Simulation summary

We ran r²SCAN on cubic trihafnium tetranitride (-1.5% uniaxial strain parallel to [110]) and found that its calculated E_g (direct) is 1.313 eV. In the lab, unstrained Hf3N4 (cubic (c-Hf3N4), I-43d) shows a band gap of 1.8 eV.
When Ba2SrCl6 (space group P-62m) is calculated with r²SCAN, the softest optical mode frequency at q = 0 (negative if unstable) is 54.62 cm-1, the direction-averaged optical dielectric constant is 3.099, the n_avg (long-wavelength limit, mean over directions) is 1.760 and the optical anisotropy Δn (n_e − n_o) is -0.027.
We ran GGA-PBEsol on InGa2AlN2As2 (space group Pm) (pressure: 6 GPa) and found that its average volume per atom is 16.3 Å³ per atom.
We ran MACE-MPA-0 (machine-learned potential) on fluorite-type nickel disilicide (under biaxial strain of +1.5% in the (110) plane) (remark: without LO-TO splitting) and found that its top zone-centre optical mode is 275 cm-1.
When SrAg2Al3 (space group P6/mmm) (on the lattice of SrPd2Al3) is calculated with SG4, the softest optical mode frequency at q = 0 (negative if unstable) is 113.5 cm-1.
We ran r²SCAN on Ga7NSb6 (space group I-4m2) and found that its calculated energy gap is 0.00 eV.
We ran r²SCAN on NiPt5Fe2 (space group I4/mmm) (-2.4% biaxial strain in the (001) plane) and found that its net magnetic moment μ is 1.21 Bohr magnetons per atom.
When 3R-tantalum disulphide (space group R3m) is calculated with HSE06+D3(BJ), the average volume per atom is 18.2 Å³ per atom. Experiment gives TaS2 (Fmm2) a volume of 35.06 Å³/atom (diffraction).
We ran MACE-MPA-0 (machine-learned potential) on Sr5CaGe2O2 (space group I4/mmm) and found that its bulk modulus B_0 is 51 GPa.
We ran GGA-PBEsol on Al7N4Sb3 (space group R3m) and found that its average volume per atom is 16.3 Å³ per atom.
When Zr2VCr (space group R-3m) (lattice fixed to that of Zr2VMo) is calculated with HISS, the calculated energy gap is 0.00 eV.
When BaPt3Ag2 (space group P6/mmm) is calculated with GGA-PBEsol (remark: without LO-TO splitting), the top zone-centre optical mode is 214 cm-1.
We ran GGA-PBEsol on CaSn2Se3 (space group Immm) (shear strain of +1.5% between the [001] and [010] directions) (remark: doubtful) and found that its direction-averaged optical dielectric constant is 19.64 and its n_avg (long-wavelength limit, mean over directions) is 4.432.
We ran PET-OMAD-S (machine-learned potential) on SnCoGe (space group F-43m) (remark: without LO-TO splitting) and found that its top zone-centre optical mode is 208 cm-1.
We ran GGA-PBEsol on BaSr3O4 (space group P63/mmc) and found that its formation energy is -2.69 eV/atom.
When SrAu2Te2 (space group I4/mmm) is calculated with HSE, the calculated energy gap is 0.40 eV.
We ran vdW-DF2 on Ba2SrAs2 (space group P-3m1) (remark: without LO-TO splitting) and found that its top zone-centre optical mode is 134 cm-1.
When Ba2N2H (space group C2/c) is calculated with r²SCAN, the calculated energy gap is 0.00 eV.
When TaTiMoRh (space group P4mm) is calculated with GGA-PBEsol (remark: without LO-TO splitting), the top zone-centre optical mode is 292 cm-1.
We ran r²SCAN on Ti2TaNbCu8 (space group C2/m) (-1% biaxial strain in the (010) plane) and found that its average volume per atom is 13.0 Å³ per atom.
We ran GGA-PBEsol on Na2TeCl4I2 (space group I4/m) and found that its calculated E_g (direct) is 0.938 eV.
We ran GGA-PBEsol on TiAlSb (space group P4/nmm) (lattice fixed to that of TiGaSb) and found that its phonon-induced electrical resistivity parallel to the basal plane at 300 K is 33.21 μΩ·cm, its e-ph resistivity at 300 K (I ∥ c) is 63.07 μΩ·cm, its λ_e-ph is 0.687 and its electronic mean free path ℓ at 300 K is 3.102 nm.
We ran r2SCAN+SOC on Ta2WN3 (space group Cm) and found that its formation energy is -0.94 eV/atom.
When cubic spinel trigermanium tetranitride is calculated with mTASK, the calculated E_g (direct) is 3.274 eV.